formula & symmetry & system & functional & result & experiment \\
\hline
Re$_2$S$_3$Te & Imm2 & on the lattice of W2S3Te & LDA & D(E) averaged from about 0.4 eV below to about 0.4 eV above E$_F$ 0.573 states/eV per atom & - \\
PbGe2Te3 & P-3m1 & +1% biaxial strain in the (0001) plane & PBE & average volume per atom 30 Å3/atom & - \\
Sb$_2$Se$_2$Te & - & 2D sheet, +2.25% uniaxial strain in its plane, at right angles to a shortest lattice vector & PBE & orientationally averaged effective hole mass (harmonic average) 0.758 m₀; E$_{strained}$ − E$_{unstrained}$ 2.567 meV/atom; uniaxial membrane stress (negative in compression) 1.254 N/m & - \\
NaYVO$_4$ & I4mm & - & PBE & D(E) averaged from about 0.2 eV below to about 0.2 eV above E$_F$ 0.509 states/eV per atom; near-E$_F$ spin polarization 87.91 %; maximum site-projected spin moment 0.750 μ_B & - \\
Ba2FeMoO6 & I4/mmm & - & PBE+U & net spin moment 0.4 μB per atom & Ba2FeMoO6 (Fm-3m): saturation moment per atom 0.372 μB (polycrystal, 10 K, SQUID magnetometry) \\
PbHgSe$_2$ & R$\bar{3}$m & - & MACE-MPA-0 (machine-learned potential) & elastic modulus C$_{11}$ 59.78 GPa; elastic modulus C$_{12}$ 52.10 GPa; elastic modulus C$_{13}$ 39.69 GPa; elastic modulus C$_{33}$ 68.88 GPa; elastic modulus C$_{44}$ -3.45 GPa & - \\
ScInN2 & Pmmn & - & PBE & calculated density 6.340 g/cm³; mean nearest-neighbor separation 2.264 Å; cell parameter a 3.280 Å; b-axis lattice constant 4.625 Å; lattice parameter c 6.485 Å; average of the 6 shortest interatomic distances from the In site 2.340 Å & - \\
NiPS$_4$ & C2/m & - & rVV10 & average volume per atom 19 Å3/atom & - \\
Li$_4$I$_3$Cl & Pm$\bar{3}$m & - & HSE06 & calculated electronic band gap 5.4 eV & - \\
LiAgGa$_2$S$_4$ & I$\bar{4}$2m & +2.4% biaxial strain in the (001) plane & HSE06@PBE & calculated electronic band gap 2.4 eV & - \\
ZrMoN2 & P-6m2 & - & PBEsol & ΔH$_f$ -1.1 eV/atom & - \\
cubic lanthanum(III) hydride & - & -1% uniaxial strain along [110] & revPBE & E$_{strained}$ − E$_{unstrained}$ 0.166 meV/atom; stress along the uniaxial loading direction (positive for tension) -0.516 GPa & - \\